When substitutional F on the O site (FO) (site 1 of 3) in strontium gallate (SrGa2O4) in Ama2 (1-in-24 replacement) is calculated with DFT-r2SCAN, the calculated widest gap near the Fermi level is 3.284 eV and the calculated gap between filled and empty levels is 0.000 eV. Measurements on undoped SrGa2O4 (phase not stated) find an optical gap of 4.7 eV (optical absorption).

When a neutral La-on-Zr antisite (site 2 of 2) in La4Zr3O12 in R-3 (38-atom cell) is calculated with DFT-PBEsol, the calculated widest gap near the Fermi level is 3.365 eV and the calculated gap between filled and empty levels is 0.000 eV.

When substitutional S on the O site (SO) in K3WO3F3 in R3 (1-in-9 replacement) is calculated with DFT-HSE06, the calculated widest gap near the Fermi level is 4.244 eV and the calculated gap between filled and empty levels is 4.244 eV. Experimentally, undoped K3WO3F3 (phase not stated) has a band gap of 4.3 eV (single crystal, inter-band transition energy).

We ran DFT-HSE06 on indium gallium aluminum arsenide (In2Ga2Al3As7) in Cm and found that its calculated widest gap near the Fermi level is 1.139 eV and its calculated gap between filled and empty levels is 1.139 eV.

We ran evGW0@r2SCAN on substitutional Ba on the Ca site (BaCa) in calcium magnesium scandium oxide (CaMgSc4O8) in R3m (1-in-4 replacement) and found that its calculated widest gap near the Fermi level is 6.112 eV and its calculated gap between filled and empty levels is 6.112 eV.

We ran DFT-r2SCAN on sodium magnesium antimonide (NaMgSb) in P4/nmm and found that its calculated widest gap near the Fermi level is 1.494 eV and its calculated gap between filled and empty levels is 1.494 eV.

We ran r2SCAN+D3(BJ)-ATM+SOC on substitutional In on the Cd site (InCd) (site 2 of 3) in Cd3Zn3SeTe5 in P1 (1-in-6 replacement) and found that its calculated widest gap near the Fermi level is 0.531 eV and its calculated gap between filled and empty levels is 0.000 eV.

When substitutional Zn on the Mg site (ZnMg) (4-fold site) in low-pressure magnesium boron nitride (4.17% Zn-doped) is calculated with GW (G₀W₀@r2SCAN), the calculated widest gap near the Fermi level is 2.961 eV and the calculated gap between filled and empty levels is 2.961 eV.

We ran r2SCAN0 on a neutral missing N atom (VN) (site 1 of 3) in gallium aluminum nitride (Ga2AlN3) in P-4m2 (48 atoms per supercell) (remark: doubtful) and found that its calculated widest gap near the Fermi level is 2.182 eV and its net spin moment of the cell is 1 μB. In the lab, Ga2AlN3 (alloy, P63mc) shows a band gap of 4.09 eV (film, photoluminescence peak).

When YAlO2S in P4mm is calculated with DFT-HSE06, the calculated widest gap near the Fermi level is 4.667 eV and the calculated gap between filled and empty levels is 4.667 eV.

We ran r2SCAN+D3(BJ) on substitutional Te on the Se site (TeSe) in Hf2SnS5Se in P3m1 (1-in-4 replacement) and found that its calculated widest gap near the Fermi level is 0.387 eV and its calculated gap between filled and empty levels is 0.387 eV.

We ran DFT-HSE06 on magnesium zinc tin oxide (MgZn3Sn2O8) in C2/m and found that its calculated widest gap near the Fermi level is 3.062 eV and its calculated gap between filled and empty levels is 3.062 eV.

When substitutional La on the Y site (LaY) in barium yttrium fluoride (BaYF5) in C2/c (1-in-4 replacement) is calculated with PBE0, the calculated widest gap near the Fermi level is 10.24 eV and the calculated gap between filled and empty levels is 10.24 eV.

We ran DFT (LDA) on substitutional As on the N site (AsN) in magnesium cyanamide (MgCN2) in R-3m (1-in-32 replacement) and found that its calculated widest gap near the Fermi level is 2.963 eV and its calculated gap between filled and empty levels is 2.963 eV.

We ran DFT-HSE06 on Ti substituting for Mo in scheelite-type SrMoO4 in I41/a (1 in 4) and found that its calculated widest gap near the Fermi level is 2.814 eV, its calculated gap between filled and empty levels is 1.888 eV, its net spin moment of the cell is 2 μB and its largest spin moment on one atom is 0.686 μB.

We ran DD-r2SCANH on substitutional Ti on the Ni site (TiNi) in barium nickelate (BaNiO3) in P63mc (1-in-6 replacement) and found that its calculated widest gap near the Fermi level is 3.536 eV and its calculated gap between filled and empty levels is 3.536 eV.

When substitutional Si on the As site (SiAs) in aluminum arsenide (AlAs) in P42/mnm (1-in-16 replacement) is calculated with DFT-HSE06, the calculated widest gap near the Fermi level is 1.677 eV and the calculated gap between filled and empty levels is 0.000 eV. Experiment gives undoped AlAs (F-43m) a band gap of 2.23 eV.

When Sn3S2Se4 in P-3m1 is calculated with B3LYP, the calculated widest gap near the Fermi level is 1.656 eV and the calculated gap between filled and empty levels is 1.656 eV.

We ran PBE0-1/3 on substitutional Tl on the In site (TlIn) (site 2 of 3) in silver copper indium telluride (Ag3CuIn4Te8) in P-4 (1-in-8 replacement) and found that its calculated widest gap near the Fermi level is 1.796 eV and its calculated gap between filled and empty levels is 1.796 eV.

We ran DFT-PBEsol on Rb2CuVS4 in Fddd and found that its calculated widest gap near the Fermi level is 1.254 eV and its calculated gap between filled and empty levels is 1.254 eV.

When a neutral missing Sc atom (VSc) (site 1 of 2) in scandium tantalum niobium oxide (Sc2TaNbO8) in C2 (24 atoms per supercell) is calculated with DFT-HSE06, the calculated widest gap near the Fermi level is 2.203 eV, the calculated gap between filled and empty levels is 1.454 eV, the net spin moment of the cell is 3 μB and the largest spin moment on one atom is 0.717 μB.

We ran DFT-PBEsol on substitutional Cu on the Ge site (CuGe) (site 2 of 2) in α-germanium nitride (1-in-12 replacement) (remark: doubtful: the moment doesn't fit the electron count, so bands are partly filled on this k-mesh) and found that its calculated widest gap near the Fermi level is 1.484 eV and its calculated gap between filled and empty levels is 0.000 eV.

We ran DFT (LDA) on a neutral Ge vacancy (site 2 of 2) in Rb3KZn2Ge2 in Pm (32-atom cell) and found that its calculated widest gap near the Fermi level is 0.228 eV and its calculated gap between filled and empty levels is 0.000 eV.

When substitutional Ge on the In site (GeIn) in indium aluminum antimonide (InAl2Sb3) in Cc (1-in-6 replacement) is calculated with DFT-HSE06, the calculated widest gap near the Fermi level is 0.717 eV and the calculated gap between filled and empty levels is 0.000 eV.